We ran LDA on Ba4Ge3S9Cl2 [P63, hexagonal] and found that its formation energy from the elements is -1.46 eV/atom.
When cubic CaTiO3 [Pm-3m] is calculated with r2SCAN+D4, the formation energy from the elements is -3.43 eV/atom. In the lab, CaTiO3 (Pnma) shows a formation enthalpy of -1660.6 kJ/mol (298 K).
We ran HSE on Pb3O4 [P42/mbc] and found that its calculated band gap is 2.20 eV. Measurements on it find a band gap of 2.14 eV (red lead).
We ran GGA-PBE on AlB2-type lutetium diboride and found that its cell volume per atom is 11.2 Å^3/atom. Experimentally, it has a volume of 11.26 Å³/atom (diffraction).
When germanium (based on the r2SCAN crystal structure) is calculated with r2SCANh, the calculated band gap is 0.80 eV.
We ran HSEsol on B1 strontia and found that its calculated minimum vertical gap between the valence and conduction bands is 4.75 eV. Experimentally, it has a smallest direct gap of 5.79 eV (NaCl structure, 2 K, at X).
When fergusonite LaNbO4 [C2/c] is calculated with r2SCANh, the high-frequency dielectric constant is 4.22.
We ran r2SCAN, corrected for spin-orbit coupling on rhombohedral bismuth(III) telluride [R-3m, rhombohedral] and found that its formation energy from the elements is -0.19 eV/atom. As measured, it has a formation enthalpy of -79.1 kJ/mol (at 298 K, by electromotive force measurements).